Simulation summary

Within PET-OMat-S (machine-learned potential), Co2PCl (P-4m2) is found to have an incompressibility of 77 GPa.
In6GaPAs6 (R3m) was studied in PET-OMat-S (machine-learned potential), where its min. optical phonon freq. at Γ (imag. as negative) equals 25.75 1/cm.
InBNP (P3m1) (12 GPa) was studied in PBE+D3, where its min. optical phonon freq. at Γ (imag. as negative) equals 122.8 1/cm.
When SnSSe (alloy, P-3m1) is measured, the band gap is 1.59 eV (nanostructure, diffuse reflectance). Within GW (G0W0@PBE), SnSSe (P-3m1) is found to have a calculated bandgap of 1.24 eV.
Within CHGNet 0.3.0+D3(BJ) (machine-learned potential), CdMg2ZnTe4 (P-42m) (+1% uniaxial strain along [100]) is found to have a strain energy E_s of 0.058 meV/atom and a uniaxial stress σ (positive in tension) of 0.068 GPa.
Within SevenNet-0 (machine-learned potential), ordered Ta0.5Nb0.5P (Imm2) (+2.4% biaxial strain parallel to (010)) (remark: without LO-TO splitting) is found to have a highest Γ-point phonon frequency of 310 1/cm.
ordered MgS0.5Se0.5 (R3m) was studied in PET-OMat-S (machine-learned potential), where its ΔH_f equals -1.33 eV atom⁻¹.
Y3Pd4 (R-3) (1 GPa) was studied in PBE, where its (V − V_0)/V_0 equals -1.055 %.
BaSrTi2O6 (P4/mmm) (+1.5% biaxial strain parallel to (001)) was studied in PBEsol, where its strain energy E_s equals 5.694 meV/atom and its average in-plane stress (tensile positive) equals 5.163 GPa.
Cd3Mg3SSe5 (P3m1) was studied in PBE, where its atomic volume equals 27.7 Å3/atom.
GeInSbS4 (I-4m2) was studied in PBEsol, where its calculated bandgap equals 0.00 eV.
Within PBE+D3(BJ), HfPtS4 (P2/m) (+2% biaxial strain in the (100) plane, other dimensions held) is found to have a strain energy E_s of 7.292 meV/atom and an average in-plane stress (tensile positive) of 3.045 GPa.
LiAlSe2 (R-3m) was studied in optB88-vdW, where its orientationally averaged effective hole mass (harmonic average) equals 0.525 m0, its VRH shear modulus G equals 37.56 GPa, its Young's modulus (Voigt–Reuss–Hill average) equals 90.51 GPa, its C11 equals 129.1 GPa and its C12 equals 31.77 GPa.
Zr3Nb3CN5 (Cm) was studied in PBE (remark: doubtful: it includes the strain energy of another functional's geometry), where its ΔH_f equals -1.26 eV atom⁻¹.
CuPt-ordered Ga0.5Al0.5As was studied in PBE, where its min. optical phonon freq. at Γ (imag. as negative) equals 66.23 1/cm.
Cr4Fe2C (Fd-3m) was studied in PBE, where its atomic volume equals 10.6 Å3/atom.
Mg5Zn2Se7 (Immm) was studied in vdW-DF-cx, where its effective mass of electrons equals 0.38 m0.
As measured, Ge (Fd-3m) has a shear modulus of 54.8 GPa and a Young's modulus of 132 GPa. Within PBEsol, simple cubic Ge (Pm-3m) is found to have a DOS within ~0.2 eV of E_F of 0.459 states/eV per atom, a mean carrier speed at the Fermi energy of 14.29 10⁵ m/s, a VRH shear modulus G of 25.95 GPa, a Young's modulus (Voigt–Reuss–Hill average) of 70.23 GPa, a C11 of 167.7 GPa and a C12 of 35.73 GPa.
Within PBE, AlVC2 (P3m1) (+2% biaxial strain parallel to (0001)) is found to have a DOS within ~0.2 eV of E_F of 0.238 states/eV per atom, a strain energy E_s of 11.30 meV/atom and an average in-plane stress (tensile positive) of 7.686 GPa.
Within PET-OMAD-S (machine-learned potential), In2GaPSb2 (I-4m2) (-2% [001] uniaxial strain) (remark: without LO-TO splitting) is found to have a highest Γ-point phonon frequency of 287 1/cm.
Within r2SCAN, W5Mo2N7 (P-6m2) (4 GPa) is found to have an a-axis length of 2.851 angstrom, a cell length c of 20.16 angstrom, a mass per unit volume of 14.15 g cm⁻³, an average nearest-neighbor distance of 2.166 angstrom, a shortest Mo nearest-neighbour distance of 2.228 angstrom and a longest Mo bond length in the first coordination shell of 2.238 angstrom.
Within EAM (force field), Ta2W2Mo (I4mm) (+2% biaxial strain parallel to (001)) is found to have an atomic volume of 16.9 Å3/atom.
Within LAK, SiC (P63/mmc) is found to have a DOS within ~0.2 eV of E_F of 0.062 states/eV per atom.
Within WC, bcc Ba (remark: doubtful) is found to have a mean carrier speed at the Fermi energy of 3.392 10⁵ m/s.
Within PBE+U, Sr2HfTiO6 (I4/m) is found to have a ΔE (vs. P4/mmm phase) of -20.37 meV/atom.
Within SevenNet-0 (machine-learned potential), SnGe2S3 (P4/mmm) is found to have an atomic volume of 22.1 Å3/atom.
Within r2SCAN+rVV10, Ga3SeS2 (C2/m) (+1.6% biaxial strain parallel to (010)) is found to have an orientationally averaged effective hole mass (harmonic average) of 0.394 m0.
PdAuAl4 (R-3m) (10 GPa) was studied in r2SCAN, where its DOS within ~0.2 eV of E_F equals 0.316 states/eV per atom.
ordered Ge0.625Sn0.375 (P3m1) was studied in PBE, where its mass per unit volume equals 5.261 g cm⁻³, its average nearest-neighbor distance equals 2.583 angstrom, its a-axis length equals 4.309 angstrom, its cell length c equals 14.12 angstrom and its avg. NN distance at the Sn site (4 neighbors) equals 2.695 angstrom.
In2AlP2As (Imm2) (on the lattice of In2GaP2As) was studied in PBE, where its orientationally averaged effective hole mass (harmonic average) equals 0.185 m0.
Cu2InAlTe4 (I-4) (+2.4% [110] uniaxial strain) was studied in PBEsol, where its effective mass of electrons equals 0.06 m0.
Within optB88-vdW, CaCdSn2 (P4/mmm) (remark: doubtful) is found to have a mean carrier speed at the Fermi energy of 7.051 10⁵ m/s.